DFT results

| Crystal | Symmetry | System | Method | Remark | Result | experiment |
|---|---|---|---|---|---|---|
| InAl3P3Sb | Pmm2 | +3% biaxial strain in the (001) plane, other dimensions held | PET-OMAD-S (machine-learned potential) | - | lowest optical phonon frequency at Γ (imaginary shown as negative) 63.25 cm^-1 | - |
| CsMg₄P₃ | P4/mmm | - | PBEsol on HSE06 bands+SOC | - | electron mobility (directional average, 300 K) 93.16 cm2/V·s; in-plane (basal) electron mobility at room temperature 99.94 cm2/V·s; mobility of electrons parallel to the c axis at room temperature 79.60 cm2/V·s | - |
| In₃AlPNSb₂ | Pm | - | optB88-vdW | - | average DOS within approximately ±0.4 eV of the Fermi level 0.142 states/eV per atom | - |
| NaLiAl2O4 | R-3m | 2 + 2 superlattice | DFT (PBEsol) | - | κl,avg (300 K) 16.97 W/m-K; lattice thermal conductivity perpendicular to the c axis at room temperature 22.18 W/m-K; lattice thermal conductivity parallel to c (300 K) 6.547 W/m-K; average κL at room temperature (isotopically pure) 17.30 W/m-K | - |
| Sc₄PdNi₂Cu | R3̄m | +3% shear strain between [0001] and [1-100] | HSE12s | - | theoretical E_gap 0.00 eV | - |
| α-strontium metasilicate | C2/c | +3.6% biaxial strain in the (001) plane | rigid-ion Morse (force field) | - | atomic volume 15.9 A^3/atom | unstrained SrSiO3 (C2/c): volume 14.87 Å³/atom (293 K, diffraction) |
| gallium(II) sulfide (GaS) | R3̄m | - | DFT (LDA) | - | atomic volume 20.7 A^3/atom | GaS (P63/mmc): volume 21.57 Å³/atom (diffraction) |
| SrFeRhP₂ | I4̄m2 | - | DFT (r2SCAN) | without LO-TO splitting | highest optical phonon frequency at Γ 398 cm^-1 | - |
| ordered Hf₀.₅Zr₀.₅B | P4/mmm | - | DFT (PBEsol) | - | average DOS within approximately ±0.2 eV of the Fermi level 0.562 states/eV per atom; average band velocity magnitude at EF 6.542 10⁵ m/s | - |
| Nb₂PtPd | I4/mmm | - | N12 | - | average DOS within approximately ±0.2 eV of the Fermi level 0.750 states/eV per atom; average band velocity magnitude at EF 5.210 10⁵ m/s | - |
| BaCa₂SeO₆ | R3̄ | +2% biaxial strain in the (0001) plane, other dimensions held | PET-OMat-S (machine-learned potential) | - | strain energy per atom 8.337 meV per atom; average in-plane stress (tensile positive) 4.237 GPa | - |
| Heusler Co₂MnGa | Fm3̄m | +0.8% uniaxial strain along [110] | optB86b-vdW | - | net magnetic moment μ 1.02 μ_B/atom | unstrained Co2MnGa (cubic Heusler, Fm-3m): saturation moment per atom 1.01 μB |